With DFT-PBE, we obtain for β-Lu₂Si₂O₇ an a-axis lattice constant of 6.817 angstrom, a b of 8.944 angstrom, a c of 4.780 angstrom, a theoretical density of 6.039 g/cm3, a ⟨dNN⟩ of 1.749 angstrom and an angle between the a and c axes of the conventional cell of 102.2 degrees. In the lab, Lu2Si2O7 (C2/m) shows a = 6.762, b = 8.835, c = 4.711 Å (293 K, X-ray diffraction, on the paper's own axes) and a density of 6.23 g/cm³ (thortveitite type, monoclinic).
With MACE-MPA-0 (machine-learned potential), we obtain for TaMo₂ (space group Cmcm, #63) (remark: without LO-TO splitting) a maximum zone-center phonon frequency (no LO-TO splitting) of 231 cm⁻¹.
Calculations on the neutral Si vacancy (site 3 of 4) in GeSi₂ (space group P-1, #2) (24-atom host supercell) with DFT-PBE yield a calculated HOMO-LUMO energy gap ΔEHL of 0.000 eV.
Calculations on the (110) facet of Mn₂V₂O₇ (space group C2/m, #12) (15.0 Å thin film) with PBE+U yield a magnetic moment per atom of 0.91 μB per atom.
Calculations on CdSiO3 (space group Cm) with DFT-PBEsol yield a theoretical density of 5.673 g/cm3, a ⟨dNN⟩ of 1.799 angstrom, an a-axis lattice constant of 15.07 angstrom, a b of 2.870 angstrom, a c of 5.123 angstrom and an angle between the a and c axes of the conventional cell of 94.88 degrees. When CdSiO3 (orthorhombic) is measured, the density is 4.93 g/cm³ (298 K).
With HSE06@PBE, we obtain for the (10-10) facet of hexagonal CdTe (16.2 Å thin film) an IP of 5.72 eV. When CdTe (F-43m) is measured, the ionisation energy is 5.8 eV.
Calculations on Cd₂PI (space group P3m1, #156) with PET-OMAD-S+D3(BJ) (machine-learned potential) yield an E_f of -0.23 eV/atom.
With DFT-PBE, we obtain for Si substituting for As in Pt5CdAs (space group P4/mmm) (1 in 4) (remark: doubtful) a mean density of states in a window of roughly ±0.4 eV centred on EF of 0.477 states/eV per atom.
Calculations on the (11-20) facet of CoAl (space group R-3m, #166) (6.8 Å thin film) with DFT-PBEsol yield a magnetic moment per atom of 0.40 μB per atom.
Calculations on Na₂LiCo₃O₆ (space group C2/m, #12) with DFT-PBE yield a bulk modulus of 141 GPa.
Calculations on a neutral O vacancy (3-fold site) in HfZr2TiO8 (space group I-4) (24-atom cell, from the pure elements) with DFT-PBE yield a defect formation enthalpy ΔHf of 5.74 eV.
Calculations on Pb₂HfSnO₆ (space group Pmm2, #25) with DFT-PBEsol yield a calculated electronic band gap of 2.34 eV.
With PET-OMat-S (machine-learned potential), we obtain for Pd-site Pt in BePdF₆ (space group R-3, #148) (1 of 4 replaced) a substitution energy E_sub of -0.38 eV.
With DFT-PBEsol, we obtain for the (110) facet of L10 NiFe (space group P4/mmm, #123) (7.0 Å thin film) (remark: doubtful) a spin polarisation of the electronic states near the Fermi level of -65.12 %.
With DFT-PBE, we obtain for Sn-site Al (site 1 of 3) in ordered Sn₀.₂₅Si₀.₇₅ (space group Cm, #8) (11.1% Al-doped) an a-axis lattice constant of 11.31 angstrom, a b of 3.990 angstrom, a c of 13.32 angstrom, a mean dopant–neighbour distance over the 4 closest atoms of 2.498 angstrom and an atomic volume change ΔΩ/Ω0 of -1.326 %.
Calculations on a neutral Sb vacancy in zinc-blende InSb (space group F-43m) (32-atom cell, Sb-rich) with DFT-PBE (remark: doubtful: it includes the strain energy of another functional's geometry) yield a defect formation enthalpy ΔHf of 1.55 eV.
With DFT (LDA), we obtain for the (111) facet of pyrite-type PtSb₂ (11.2 Å thin film) (remark: doubtful: the cells may differ in a second way, such as a distortion that only some of them made, so their differences needn't come from the stated change) a vacuum work function of 4.70 eV.
With DFT (r2SCAN), we obtain for NbP (space group P-6m2, #187) an a-axis lattice constant of 3.332 angstrom, a c of 3.323 angstrom, a theoretical density of 6.437 g/cm3, a ⟨dNN⟩ of 2.542 angstrom and a smallest interatomic separation of 2.542 angstrom. When NbP (tetragonal, I41md) is measured, the density is 6.5 g/cm³ (298 K).
Calculations on the (11-20) facet of ordered LiTa₀.₅Nb₀.₅O₃ (space group R-3, #148) (5.2 Å thin film) with DFT-PBE yield a calculated electronic band gap of 3.62 eV.
With HSE03, we obtain for a 2D form of ZrSnS₄ (space group P2/m, #10) (4 ML) an IP of 6.90 eV.
With DFT (r2SCAN), we obtain for the neutral Si vacancy (site 3 of 4) in ordered Zr₀.₅Ti₀.₅Si₂ (space group Amm2, #38) (54-atom host supercell, chemical potentials taken from the elemental phases) (remark: doubtful: it includes the strain energy of another functional's geometry) a defect formation enthalpy ΔHf of 1.24 eV.
With PET-OMat-S (machine-learned potential), we obtain for Si₂GeC (space group P-4m2, #115) an average volume per atom of 15.3 Å3/atom.
With DFT-PBE, we obtain for the (11-20) surface of HgSnCO (space group R3m) (3.6 Å film) a CBM depth below vacuum of 4.50 eV.
With DFT (LDA), we obtain for a 2D form of WSSe (space group R3m, #160) (1 monolayer) a hole eff. mass (directional harmonic avg.) of 0.471 m₀.
With DFT-PBEsol, we obtain for a neutral Mo vacancy in YNbMo4 (space group F-43m) (24-atom cell) an average outward displacement of the defect's nearest neighbors of -0.063 angstrom and a maximum change in position of a host atom of 0.159 angstrom.
Calculations on the (10-10) surface of Cs2ZrF6 (space group P-3m1) (16.1 Å film) with HSE06@PBE yield a calculated smallest valence-to-conduction band gap at the same k-point of 8.492 eV.
Calculations on the neutral Se vacancy (next to 6 Pb) in Pb₂SnSe₃ (space group P-3m1, #164) (24-atom host supercell, chemical potentials taken from the elemental phases) with DFT-PBEsol yield a defect formation enthalpy ΔHf of 2.07 eV.
Calculations on a 2D form of GeSSe (space group P3m1, #156) (4 ML) with SCAN (remark: doubtful: the smearing may have much effect on the result) yield an IP of 5.62 eV.
Calculations on the neutral O vacancy (next to 1 Nb and 2 V) in VNbO₄ (space group P2₁/c, #14) (36-atom host supercell, chemical potentials taken from the elemental phases) with DFT (r2SCAN) (remark: doubtful: it includes the strain energy of another functional's geometry) yield a defect formation enthalpy ΔHf of 5.35 eV.
Calculations on a neutral Te-on-Nb antisite in WNbSe3Te (space group P3m1) (24-atom cell) with rSCAN yield a mean density of states in a window of roughly ±0.4 eV centred on EF of 0.279 states/eV per atom.
With Stillinger-Weber (force field), we obtain for ordered ZnSe₀.₃₇₅S₀.₁₂₅Te₀.₅ (space group I-4m2, #119) an average volume per atom of 25.3 Å3/atom.
With DFT-PBEsol, we obtain for TaNbC2 (space group R-3m) a mean density of states in a window of roughly ±0.4 eV centred on EF of 0.336 states/eV per atom.